Calculated properties

compound	symmetry	system	functional	remark	volume per atom [A^3/atom]	experiment
C₃₂H₃₀O₈S₂	P1̄	at a pressure of 1 GPa	PET-OMAD-S+D3(BJ) (machine-learned potential)	-	8.6	C32H30O8S2 (P-1) at ambient pressure: volume = 9.78 Å³/atom (100 K, diffraction)
delafossite ScAgO₂	R3̄m	-	SevenNet-l3i5 (machine-learned potential)	-	14.2	-
NiZr₂S₄	Cm	uniaxial strain ε = -4.5% along [010]	SevenNet-0 (machine-learned potential)	-	19.2	-
ordered CsCaAs₀.₂₅P₀.₂₅Sb₀.₅	Aem2	-	PBEsol	-	38.4	-
AlAu₆Zr	P4/mmm	-	HSE06	-	17.8	-
MgBi2O6	P42/mnm	-	MACE-MPA-0 (machine-learned potential)	-	13.4	-
HfGeO₄	Cmmm	-	HSE06	-	10.8	HfGeO4 (I41/a): volume = 10.34 Å³/atom (diffraction)
RbNa2TcO4	I-4	-	r²SCAN	-	16.8	-
KAg3ZrSe2S2	Cmm2	+3% biaxial strain in the (001) plane	HSE06	-	30.0	-
BiIn	P6̄m2	-	HSE06	doubtful: it relaxed to a cell whose proportions differ from the given one's by over 8%	29.2	BiIn (P4/nmm): volume = 29.88 Å³/atom (diffraction)
Cr₃Ti₂Zr₂N₇	R3m	-	r²SCAN	-	10.0	-
ordered W₀.₇₅Mo₀.₂₅O₃	I4mm	-	PBEsol	-	13.9	-